[PET-OMat-S (machine-learned potential)] hexagonal C2 Cr4 Ga1 Ni1 (P-6m2, hexagonal), -0.75% [11-20] uniaxial strain: volume = 10.7 Å³/atom
[HISS] monoclinic C₂₀H₈Cl₄N₂ (P2₁/c, monoclinic), pressure: 4 GPa: calculated band gap = 0.76 eV
[BEEF-vdW] tetragonal Cu2 Ga1 In1 Pt4 (P4/mmm, tetragonal): volume = 15.4 Å³/atom
[hybrid DFT (HSE06)] hexagonal FeGe: calculated band gap = 0.00 eV; vs experiment: band gap 0 eV (hexagonal kagome (CoSn type), metallic, no gap)
[r2SCAN+rVV10] Ba4Zr3TiO12 (P4/mmm), at 2 GPa: mean electron effective mass = 0.77 m_e
[r2SCAN+D3(BJ)] orthorhombic Cr1 Rh1 Te1 (Cmcm, orthorhombic), pressure: 4 GPa: calculated band gap = 0.00 eV
[MACE-MPA-0 (machine-learned potential)] orthorhombic perovskite MgTiO₃: bulk modulus = 186 GPa; vs experiment: MgTiO3 (R-3): bulk modulus 161 GPa (single crystal, high-pressure single-crystal X-ray diffraction)
[DFT-LDA] SnV2S5Te (P3m1): density of states within about 0.2 eV of the Fermi level = 0.575 states/eV per atom, spin polarisation near the Fermi level = -38.29 %, largest spin moment on one atom = 0.561 μB
[DFT (r2SCAN)] hexagonal Al2 C1 Mo2 (P6₃/mmc, hexagonal), in the Mo₂Ga₂C lattice: mean distance to the nearest neighbour = 2.278 Å, mean distance from the Al site to its 10 nearest neighbours = 2.899 Å
[DFT (r2SCAN)] trigonal As2 O6 Pd1 (P-31m, trigonal), under biaxial strain of +1% in the (10-10) plane: volume = 10.7 Å³/atom
[DFT (r2SCAN)] Sc2C (P-3m1): lattice constant a = 3.323 Å, lattice constant c = 5.661 Å, density = 3.127 g/cm³, mean distance to the nearest neighbour = 2.279 Å, shortest distance from Sc to its first shell of neighbours = 2.279 Å, longest distance from Sc to its first shell of neighbours = 2.279 Å
[DFT (r2SCAN)] kotulskite (PdTe) (P6₃/mmc, hexagonal): density of states within about 0.2 eV of the Fermi level = 0.503 states/eV per atom, mean Fermi velocity = 5.909 10⁵ m/s